Crystal	Space group	Case	Functional	Remark	Result	lab value
TiSn$_3$S$_4$Se$_4$	P3m1	+2% uniaxial strain along [0001], other dimensions held	PBE+D3(BJ)	-	average nearest-neighbor distance 2.601 Å; shortest Sn nearest-neighbour distance 2.584 Å; d$_{max}$ from Sn to its first coordination shell 2.688 Å	-
GaAlBN3	Amm2	-	LDA	-	hole conductivity effective mass (directional harmonic mean) 1.616 m_e	-
HfSSe	P3m1	-	HSE	-	calculated energy gap 0.89 eV	-
SnGeSSe	Pm	-2% biaxial strain in the (001) plane	GGA-PBEsol	-	hole conductivity effective mass (directional harmonic mean) 0.364 m_e	-
MgZnO2	R-3m	+2% uniaxial strain along [1-100], other dimensions held	GGA-PBE	without LO-TO splitting	maximum zone-center phonon frequency (no LO-TO splitting) 512 cm^-1	-
rock-salt PbTe	Fm-3m	-	GGA-PBEsol	-	mass density 8.316 g cm⁻³; average nearest-neighbor distance 3.221 Å; cell length a 6.443 Å; mean Pb-site bond distance (CN = 6) 3.221 Å	density 8.219 g/cm³ (NaCl-type), a = 6.46 Å (cubic, 298 K)
MnNi4	R-3m	-	MACE-MPA-0 (machine-learned potential)	-	bulk elastic modulus 169 GPa	-
LaPb$_2$TaO$_6$	C2/m	-2.4% biaxial strain in the (001) plane	GGA-PBE	-	calculated energy gap 1.88 eV	-
TiNbGe$_2$Si$_2$	C2	+0.8% biaxial strain in the (100) plane	r²SCAN	-	mean density of states in a window of roughly ±0.2 eV centred on E$_F$ 0.284 states/eV per atom	-
YScAlN$_3$	Imm2	-	rSCAN	-	hole conductivity effective mass (directional harmonic mean) 0.400 m_e	-
ordered Sn$_{0.125}$Si$_{0.875}$C	Pm	+4.5% shear strain between [010] and [100]	GFN1-xTB (tight binding)	-	electron effective mass m* 0.54 m_e	-
AlAs	-	-1.5% uniaxial strain along [111]	GGA-PBE	-	atomic volume 23.4 Å3/atom	unstrained AlAs (F-43m): volume 22.67 Å³/atom (diffraction)
GeSi2	Cm	+0.8% uniaxial strain along [010]	GGA-PBEsol	doubtful: the gap is so narrow that the bands may be inverted	hole conductivity effective mass (directional harmonic mean) 0.241 m_e	-
Sc$_2$TaVO$_8$	I$\bar{4}$	-	r²SCAN	-	calculated energy gap 2.81 eV	-
RbGaO$_2$	Fd$\bar{3}$m	-	LDA	doubtful	hole conductivity effective mass (directional harmonic mean) 2.691 m_e	-
cubic perovskite PbSnO$_3$	Pm$\bar{3}$m	-	SCAN	-	atomic volume 13.4 Å3/atom	PbSnO3 (Fd-3m): volume 15.39 Å³/atom (diffraction)
NbFeN$_2$	P$\bar{4}$m2	-	r²SCAN	doubtful	calculated energy gap 0.00 eV	-
W2GeSi3	Pm	+3% uniaxial strain along [001]	r²SCAN	-	cell length a 4.541 Å; unit-cell parameter b 4.569 Å; c 8.172 Å; mass density 10.28 g cm⁻³; average nearest-neighbor distance 2.603 Å; shortest Si nearest-neighbour distance 2.565 Å	-
TiTaNbNi9	P4mm	-	GGA-PBE	-	mean density of states in a window of roughly ±0.4 eV centred on E$_F$ 0.940 states/eV per atom	-
Al$_3$Sn	I4/mmm	-	r²SCAN	doubtful: it relaxed to a cell whose proportions differ from the given one's by over 8%	lowest ω$_{opt}$(Γ) (< 0 if imaginary) 81.88 cm^-1	-
Tl$_3$TaSe$_4$	I$\bar{4}$3m	-	GGA-PBE	-	atomic volume 32.6 Å3/atom	-
Ga$_5$PAs$_3$Sb	Cm	-	GFN1-xTB (tight binding)	without LO-TO splitting	maximum zone-center phonon frequency (no LO-TO splitting) 299 cm^-1	-
Na$_2$PtO$_6$	R$\bar{3}$	-	GGA-PBE	-	cell length a 6.120 Å; c 9.867 Å; mass density 5.246 g cm⁻³; average nearest-neighbor distance 1.735 Å; shortest Pt nearest-neighbour distance 2.036 Å; d$_{max}$ from Pt to its first coordination shell 2.036 Å	-
Ga2TeSe	-	sheet, +4.5% uniaxial strain along a shortest lattice vector, other dimensions held	GGA-PBE	-	average nearest-neighbor distance 2.545 Å; distance between the outermost atomic planes 4.839 Å; shortest Te nearest-neighbour distance 2.670 Å; d$_{max}$ from Te to its first coordination shell 2.692 Å	-